DFT results

Calculations on tetragonal Na<sub>2</sub>ZnSnS<sub>4</sub> (sodium zinc tin sulfide) in I-42m, #121 with r2SCAN+rVV10 yield a calculated least direct gap of 2.74 eV. Experiment gives Na2ZnSnS4 (tetragonal, I-4) a band gap of 3.1 eV.

Calculations on Y2Cl3 in C2/m with hybrid DFT (HSE06) yield a calculated least direct gap of 1.33 eV. Experimentally, it has an optical gap of 1.14 eV (at room temperature, from optical reflectance, on a pressed powder).

Calculations on herzenbergite (tin(II) sulfide) with hybrid DFT (HSE06) yield a calculated least direct gap of 1.70 eV. When it is measured, the smallest direct gap is 1.39 eV (alpha-SnS, orthorhombic Pnma, single crystal, 27 K, spectroscopic ellipsometry).

Calculations on monoclinic calcium metaniobate (CaNb<sub>2</sub>O<sub>6</sub>) in C2/m, #12 with hybrid DFT (HSE06) yield a calculated least direct gap of 5.27 eV.

With hybrid DFT (HSE06), we obtain for CsLuS2 in R-3m a calculated least direct gap of 3.75 eV.

Calculations on Pb2FeVO6 in I4mm with r2SCAN+U yield a calculated least direct gap of 1.64 eV.

With hybrid DFT (HSE06), we obtain for rhombohedral NH<sub>3</sub>OF<sub>4</sub> in R3, #146 a calculated least direct gap of 5.35 eV.

Calculations on Rb3SbTe4 in I-43m with hybrid DFT (HSE06) yield a calculated least direct gap of 1.26 eV.

With hybrid DFT (HSE06), we obtain for monoclinic CdO6Sr2W a calculated least direct gap of 4.75 eV.

With hybrid DFT (HSE06), we obtain for monoclinic cadmium tetraphosphide (CdP<sub>4</sub>) in P2<sub>1</sub>/c, #14 a calculated least direct gap of 1.21 eV. In experiments on it, the band gap is 0.91 eV.

With hybrid DFT (HSE06), we obtain for trigonal zinc sulphide (ZnS) in P3m1, #156 a calculated least direct gap of 3.40 eV. Experimentally, ZnS (sphalerite, F-43m) has a band gap of 3.6 eV.

With hybrid DFT (HSE06), we obtain for tetragonal ordered In<sub>0.5</sub>Al<sub>0.5</sub>S in I4/mcm, #140 a calculated least direct gap of 0.61 eV.